Computed values

According to PBE, Ag2CuAl (#156) has a calculated band gap of 0.00 eV.

At the WC level, LiCdP (F-43m) (on the lattice of LiZnP) shows a calculated band gap of 0.98 eV. Experiment gives unstrained LiCdP (half-Heusler, F-43m) a band gap of 1.3 eV.

At the HSE06 level, zincblende magnesium sulfide shows a calculated band gap of 4.57 eV.

According to PBEsol, RhIrAl2 (#123) (at the lattice parameters of RhNiAl2) has a calculated band gap of 0.00 eV.

According to GFN1-xTB (tight binding), c-boron phosphide (uniaxial [111] strain of +1%) has a calculated band gap of 2.06 eV. As measured, unstrained BP (adamantine, F-43m) has a band gap of 2.0 eV (300 K).

At the PBE level, vacancy-ordered double perovskite rubidium hexabromostannate (#225) shows a calculated band gap of 1.32 eV.

According to rSCAN, BeZn2S2Se (#156) (biaxially strained by +3% in the (0001) plane, cell otherwise fixed) has a calculated band gap of 2.45 eV.

At the optB88-vdW level, IrAl3 (P63/mmc) (-3% biaxial strain in the (0001) plane) shows a calculated band gap of 0.00 eV.

According to r2SCAN+D4, LiZnPS4 (lithium zinc thiophosphate) (#82) has a calculated band gap of 3.02 eV. As measured, it has an optical gap of 3.38 eV (at an unstated temperature).

At the HSE06@PBE level, PtS (platinum(II) sulfide) (#131) (uniaxial [001] strain of +3%) shows a calculated band gap of 1.34 eV. Measurements on unstrained PtS (P42/mmc) find a band gap of 1.4 eV (powder, diffuse reflectance).

At the PBEsol level, Ge2Si (#225) shows a calculated band gap of 0.00 eV.

According to PBE, Sc2C (discandium carbide) (#164) has a calculated band gap of 0.00 eV.

At the HSE06 level, half-Heusler ScPdSb (F-43m) shows a calculated band gap of 0.50 eV. Measurements on it find a band gap of 0.23 eV.

According to B3LYP, MgO (magnesium oxide) (#225) (3 GPa) has a calculated band gap of 7.14 eV. In the lab, MgO (Fm-3m) at ambient pressure shows a band gap of 7.77 eV (reflectance).

At the r2SCAN level, rutile germania (#136) (biaxially strained by +1% in the (001) plane) shows a calculated band gap of 2.17 eV. In the lab, unstrained GeO2 (rutile, P42/mnm) shows a band gap of 4.68 eV (10 K, optical absorption).

According to GW (G0W0@LDA), B2NP (#115) (+4.5% axial strain along [001] at fixed cross-section) has a calculated band gap of 1.80 eV.